First-principles data

DFT (r2SCAN) gives boron substituting for beryllium (BBe) in Be₂Ge₂P₃As (space group C2, No. 5) (substitution level 1/8) a lattice parameter a of 11.60 Å, a b-axis length of 5.239 Å, a c lattice constant of 5.242 Å, a mean distance between the dopant and its 4 nearest neighbours of 2.039 Å and an atomic volume change ΔΩ/Ω0 of -1.583 %. DFT (r2SCAN) gives scandium substituting for indium (ScIn) (site 2 of 2) in In₂CdSe₄ (space group Fmm2, No. 42) (substitution level 1/8) a lattice parameter a of 8.264 Å, a b-axis length of 8.264 Å, a c lattice constant of 24.03 Å, a mean distance between the dopant and its 4 nearest neighbours of 2.580 Å and an atomic volume change ΔΩ/Ω0 of 0.240 %. r2SCAN+D3(BJ) gives V substituting for Ti in TiMoSSe3 (space group P-6m2) (1 in 6) a lattice parameter a of 3.342 Å, a c lattice constant of 25.25 Å, a mean distance between the dopant and its 6 nearest neighbours of 2.432 Å and an atomic volume change ΔΩ/Ω0 of -0.852 %. DFT (r2SCAN) gives Sc3Ni8In (space group R3m) a lattice parameter a of 4.837 Å and a c lattice constant of 23.75 Å. DFT (r2SCAN) predicts that thallium substituting for indium (TlIn) in InAgSe₂ (space group R-3m, No. 166) (substitution level 1/7) has a lattice parameter a of 3.985 Å, a mean distance between the dopant and its 6 nearest neighbours of 2.906 Å and an atomic volume change ΔΩ/Ω0 of 0.419 %. DFT-PBEsol predicts that silicon substituting for boron (SiB) (site 2 of 2) in beta-NiB₄O₇ (substitution level 1/16) has a lattice parameter a of 10.95 Å, a b-axis length of 6.416 Å, a c lattice constant of 5.201 Å, a mean distance between the dopant and its 4 nearest neighbours of 1.616 Å and an atomic volume change ΔΩ/Ω0 of 3.088 %. DFT (r2SCAN) gives MnRb₂Se₂ (space group Ibam, No. 72) (remark: not the ground state) a lattice parameter a of 7.295 Å, a b-axis length of 13.82 Å and a c lattice constant of 6.660 Å. Experiment gives it a = 7.352, b = 13.711, c = 6.574 Å (diffraction, on the paper's own axes). hybrid DFT (HSE06) gives tantalum substituting for zinc (TaZn) in wurtz-stannite ZnCu₂SiS₄ (substitution level 1/4) a lattice parameter a of 7.414 Å, a b-axis length of 6.483 Å, a c lattice constant of 6.155 Å, a mean distance between the dopant and its 4 nearest neighbours of 2.410 Å and an atomic volume change ΔΩ/Ω0 of 0.905 %. DFT (r2SCAN) predicts that Zn₄Pt₄La₃ (space group C2/m, No. 12) has a lattice parameter a of 8.567 Å, a b-axis length of 14.45 Å and a c lattice constant of 4.143 Å. DFT (r2SCAN) predicts that Zr₈Sc (space group P6/mmm, No. 191) has a lattice parameter a of 8.708 Å, a c lattice constant of 3.164 Å, a theoretical density of 6.192 g/cm3, a mean nearest-neighbour distance of 2.964 Å and a shortest interatomic distance of 2.864 Å. DFT (r2SCAN) gives PtW (space group Amm2, No. 38) a lattice parameter a of 4.489 Å, a b-axis length of 8.467 Å and a c lattice constant of 4.846 Å. DFT (r2SCAN) predicts that Ag₂KPSe₄ (space group I-42m, No. 121) has a lattice parameter a of 6.969 Å and a c lattice constant of 8.591 Å. DFT (r2SCAN) predicts that tellurium substituting for gallium (TeGa) in tetragonal GaAgS₂ (substitution level 1/8) has a lattice parameter a of 5.738 Å, a c lattice constant of 10.68 Å, a mean distance between the dopant and its 4 nearest neighbours of 2.679 Å and an atomic volume change ΔΩ/Ω0 of 2.042 %. DFT (r2SCAN) predicts that rhodium at a substitutional site (RhNb) in Nb (substitution level 1/32) has a lattice parameter a of 3.293 Å, a mean distance between the dopant and its 8 nearest neighbours of 2.822 Å and an atomic volume change ΔΩ/Ω0 of -1.103 %. DFT (r2SCAN) gives SnRh₆Mg₅ (space group Cmmm, No. 65) a lattice parameter a of 4.399 Å, a b-axis length of 13.18 Å, a c lattice constant of 6.211 Å, a theoretical density of 7.911 g/cm3, a mean nearest-neighbour distance of 2.676 Å and a shortest interatomic distance of 2.666 Å. DFT (r2SCAN) gives zirconium substituting for hafnium (ZrHf) (site 2 of 2) in ordered Hf₀.₇₅Ti₀.₂₅N (space group Cmmm, No. 65) (with 8.33% zirconium) a lattice parameter a of 6.303 Å, a b-axis length of 8.924 Å, a c lattice constant of 3.158 Å, a mean distance between the dopant and its 6 nearest neighbours of 2.288 Å and an atomic volume change ΔΩ/Ω0 of 0.254 %. DFT (r2SCAN) gives Ir substituting for Si in 2H-SiC (space group P63mc) (6.25% Ir) a lattice parameter a of 3.097 Å, a c lattice constant of 5.063 Å, a mean distance between the dopant and its 4 nearest neighbours of 2.027 Å and an atomic volume change ΔΩ/Ω0 of 1.888 %. DFT (r2SCAN) gives C substituting for Se in chalcopyrite CuAlSe2 (space group I-42d) (5% C) a lattice parameter a of 5.550 Å, a c lattice constant of 10.92 Å, a mean distance between the dopant and its 4 nearest neighbours of 1.931 Å and an atomic volume change ΔΩ/Ω0 of -2.735 %. DFT (r2SCAN) gives Hf₂Al₂Ti₂C₅ (space group R-3m, No. 166) a lattice parameter a of 3.339 Å and a c lattice constant of 41.43 Å. DFT (r2SCAN) predicts that Cd substituting for Pd (site 3 of 3) in YPd6Cu6 (space group C2/m) (1 in 12) has a lattice parameter a of 9.891 Å, a b-axis length of 8.792 Å, a c lattice constant of 4.977 Å, a mean distance between the dopant and its 14 nearest neighbours of 2.884 Å and an atomic volume change ΔΩ/Ω0 of 1.319 %. DFT (r2SCAN) predicts that Al₂W₃NbN₆ (space group P1, No. 1) has a lattice parameter a of 5.225 Å, a b-axis length of 5.225 Å and a c lattice constant of 6.578 Å. DFT (r2SCAN) predicts that Sn₂Zn₂SrBa (space group P-3m1, No. 164) has a lattice parameter a of 4.653 Å, a c lattice constant of 9.566 Å, a theoretical density of 5.492 g/cm3, a mean nearest-neighbour distance of 2.984 Å and a shortest interatomic distance of 2.687 Å. hybrid DFT (HSE06) gives GaFrSSe (space group P-1, No. 2) a lattice parameter a of 6.088 Å, a b-axis length of 7.471 Å, a c lattice constant of 7.562 Å, a theoretical density of 4.770 g/cm3, a mean nearest-neighbour distance of 2.689 Å and a shortest interatomic distance of 2.290 Å. DFT (r2SCAN) predicts that copper substituting for zirconium (CuZr) in ferroelectric orthorhombic ZrO₂ (substitution level 1/8) has a lattice parameter a of 5.262 Å, a b-axis length of 5.020 Å, a c lattice constant of 5.090 Å, a mean distance between the dopant and its 7 nearest neighbours of 2.151 Å and an atomic volume change ΔΩ/Ω0 of -1.775 %. DFT (r2SCAN) gives GaCuNiPd (space group I-4m2, No. 119) a lattice parameter a of 3.851 Å and a c lattice constant of 6.783 Å. hybrid DFT (HSE06) predicts that Cd₃MgSeTe₃ (space group Amm2, No. 38) has a lattice parameter a of 4.558 Å, a b-axis length of 9.099 Å and a c lattice constant of 12.84 Å. r2SCAN+rVV10 gives TcAg₂I₆ (space group R-3, No. 148) a lattice parameter a of 7.257 Å, a c lattice constant of 18.72 Å, a theoretical density of 6.275 g/cm3, a mean nearest-neighbour distance of 2.768 Å and an average interlayer spacing of 6.239 Å. DFT (r2SCAN) predicts that Pd2AuAl (space group P4/mmm) has a lattice parameter a of 2.933 Å and a c lattice constant of 7.029 Å. hybrid DFT (HSE06) gives Co3B2O6 (space group Pnnm) (remark: not the ground state) a lattice parameter a of 4.526 Å, a b-axis length of 5.483 Å and a c lattice constant of 8.422 Å. Measurements on Co3B2O6 (Pnnm) find a = 4.529, b = 5.462, c = 8.436 Å (diffraction, on the paper's own axes). DFT-PBEsol gives zinc substituting for arsenic (ZnAs) (next to 2 Hf and 4 La) in HfLa₄As₅ (space group I4, No. 79) (substitution level 1/15) a lattice parameter a of 9.354 Å, a c lattice constant of 5.993 Å, a mean distance between the dopant and its 6 nearest neighbours of 3.086 Å and an atomic volume change ΔΩ/Ω0 of -0.197 %. DFT (r2SCAN) predicts that zirconium substituting for tantalum (ZrTa) in Mo₂NbTaC₂ (space group P3m1, No. 156) (substitution level 1/4) has a lattice parameter a of 3.108 Å, a c lattice constant of 9.576 Å, a mean distance between the dopant and its 3 nearest neighbours of 2.251 Å and an atomic volume change ΔΩ/Ω0 of 1.270 %. r2SCAN+D3(BJ) predicts that SnGeSSe3 (space group P3m1) has a lattice parameter a of 3.671 Å and a c lattice constant of 24.40 Å.